- rhombohedral BaTiO3, under uniaxial strain of -1.6% in the [1-100] direction: DFT (PBEsol) (remark: without LO-TO splitting) ω_max(Γ) 516 cm⁻¹ [expt.: unstrained BaTiO3 (R3m): highest zone-centre phonon = 522 cm⁻¹ (single crystal, Raman scattering)]
- ScZr2ZnN in P4/mmm: PET-OMat-S (machine-learned potential) cell volume per atom 17.4 Å^3/atom
- TiRuRhMg in F-43m, cubic, lattice parameters set to TiRuRhIn values: DFT (r2SCAN) electron-phonon coupling strength λ 0.335, electron mean free path at 300 K 7.750 nm
- ordered MgS0.25Te0.75 in R3m, rhombohedral: DFT (r2SCAN) lowest optical-branch frequency at the BZ center (negative for an imaginary mode) 33.00 cm⁻¹
- RuSbAs in P21/c, monoclinic: DFT (r2SCAN) B0 128 GPa
- Ba2Bi2O2S3 in C2/m, monoclinic: DFT (r2SCAN) heat of formation -1.73 eV/atom
- MgHgZn2Se4 in P3m1: HSE03 computed band gap Eg 1.14 eV
- hexagonal MgB2, uniaxial [11-20] strain of +3%, laterally clamped: TPSS computed band gap Eg 0.00 eV [expt.: unstrained MgB2 (P6/mmm): band gap = 0 eV (a metal, no gap)]
- MgZnSeTe in Cc: PBEsol+D3(BJ) orientationally averaged effective hole mass (harmonic average) 0.356 m₀
- CaRh3SnGe in P-6m2, hexagonal: PET-OMat-S (machine-learned potential) (remark: without LO-TO splitting) ω_max(Γ) 257 cm⁻¹
- Ag2SnGeBr6 in R3, rhombohedral: DFT (r2SCAN) (remark: doubtful: this method may have relaxed the cell to another structure than the given one; without LO-TO splitting) ω_max(Γ) 205 cm⁻¹
- MnCo2Pd in P4mm, tetragonal: r²SCAN+rVV10 electronic DOS in a window of about ±0.2 eV centered on the Fermi energy 0.661 states/eV per atom, mean magnitude of the group velocity on the Fermi surface 3.233 10⁵ m/s, spin polarization near the Fermi level -59.57 %, highest spin moment of any atom 3.820 μB
- PtNi3O6 in R3, rhombohedral: DFT (r2SCAN) orientationally averaged effective hole mass (harmonic average) 1.904 m₀, highest spin moment of any atom 1.605 μB
- MgVI4 in R-3m, rhombohedral: r²SCAN+D3(BJ) magnetic moment 0.50 μB/atom
- YCoBN in P4/nmm, tetragonal: DFT (PBEsol) B0 210 GPa
- ordered Ba2Sb0.5P0.5 in P4/mmm, tetragonal: MACE-MPA-0 (machine-learned potential) elastic constant C44 7.93 GPa, isotropic Poisson ratio (VRH) 0.344, polycrystalline longitudinal sound velocity 3.106 km s⁻¹, isotropic aggregate VS 1.516 km s⁻¹, Debye temperature (elastic) 145.7 K